Computed values

## Li2CdZnF6 (R3)
DFT (r2SCAN) results
volume: 11 Å³ per atom

## CaRhP2O7 (Imma)
DFT (r2SCAN) results
volume: 12 Å³ per atom

## LaFePoO6 (P-31c)
r²SCAN+U results
volume: 14 Å³ per atom

## Cd5Mn3Cl16 (Cm)
r²SCAN+U+rVV10 results
volume: 24 Å³ per atom

## YSe2 (yttrium diselenide) (Immm)
r²SCAN+rVV10 results
volume: 25 Å³ per atom

## In5Ga6Sn (C2/m)
DFT (r2SCAN) results
volume: 22 Å³ per atom

## Na4ZnNp3N8 (R-3m)
DFT (r2SCAN) results
volume: 14 Å³ per atom

## Cs3SbBr2F6 (C2/m)
DFT (r2SCAN) results
volume: 33 Å³ per atom

## Mg3RhBi (Pm)
DFT (r2SCAN) results
volume: 21 Å³ per atom

## Mg4Cu2In5 (P2/m)
DFT (r2SCAN) results
volume: 21 Å³ per atom

## V12Ga3Al (Pmmm)
DFT (r2SCAN) results
volume: 14 Å³ per atom

## Cs3B3Se10 (P-1)
r²SCAN+rVV10 results
volume: 28 Å³ per atom
observed: volume = 28.71 Å³/atom (diffraction)

## MnCo (R-3m)
DFT (r2SCAN) results
volume: 13 Å³ per atom

## Zr2ZnGa (P4/mmm)
DFT (r2SCAN) results
volume: 18 Å³ per atom

## C13H13NOS (Pc)
r²SCAN+rVV10 results
volume: 9 Å³ per atom

## La2CoNi3Si4 (P-4m2)
DFT (r2SCAN) results
volume: 16 Å³ per atom

## Er2H2IBr3 (P3m1)
r²SCAN+rVV10 results
volume: 22 Å³ per atom

## Ba7TiN6 (Pbcn)
DFT (r2SCAN) results
volume: 22 Å³ per atom

## Ni3TiSe2S2 (Cmm2)
DFT (r2SCAN) results
volume: 20 Å³ per atom

## Ac3FeGa2O9 (P-3m1)
r²SCAN+U results
volume: 12 Å³ per atom

## Y3Al (Immm)
DFT (r2SCAN) results
volume: 28 Å³ per atom

## Mg3Pt12Al (P4/mmm)
DFT (r2SCAN) results
volume: 15 Å³ per atom

## Y2Pt4P3 (I-4m2)
DFT (r2SCAN) results
volume: 18 Å³ per atom

## C15H18N4 (P-1)
r²SCAN+rVV10 results
volume: 9 Å³ per atom

## RuSi64 (P-43m)
DFT (r2SCAN) results
volume: 20 Å³ per atom

## SrCaGa3 (Cmcm)
DFT (r2SCAN) results
volume: 26 Å³ per atom

## YPdAg2 (I4/mmm)
DFT (r2SCAN) results
volume: 19 Å³ per atom

## Mg2RhGe (R3m)
DFT (r2SCAN) results
volume: 18 Å³ per atom

## Rb2NaPbBr5 (Cmc2_1)
r²SCAN+rVV10 results
volume: 34 Å³ per atom

## Ba2InSnTe5 (Cmc2_1)
r²SCAN+rVV10 results
volume: 36 Å³ per atom

## CaY2Sn2 (P4/mbm)
DFT (r2SCAN) results
volume: 29 Å³ per atom

## SrSn3 (P4mm)
DFT (r2SCAN) results
volume: 30 Å³ per atom